Compound, Symmetry, System, lab value, Method, Atomic volume [Å^3/atom]
BaYCuTe3 (barium yttrium copper telluride), "Cmcm, no. 63", -, volume 30.44 Å³/atom (diffraction), HSEsol, 30.3
VTcB2 (vanadium technetium boride), "Amm2, no. 38", -, -, r²SCAN, 9.3
IrInSn intermetallic, "P4/nmm, no. 129", ISPIN = 1, -, r²SCAN, 21.4
NdPtCuGe2 (neodymium platinum copper germanide), "P4/nmm, no. 129", -, -, GGA-PBE, 18.8
ordered Mg1.5Hg0.5Tl, "P6_3/mmc, no. 194", -, -, r²SCAN, 23.6
Zr7Zn2Te2, Imm2, -, -, r²SCAN, 22.1
Na3PbCr3O8 (sodium lead chromium oxide), "R-3m, no. 166", -, -, r²SCAN+U, 11.7
Sr2Bi2O2Se3, "C2/m, no. 12", -, "Sr2Bi2O2Se3 (P21/c): volume 24.33 Å³/atom (295 K, diffraction)", r²SCAN+rVV10, 24.2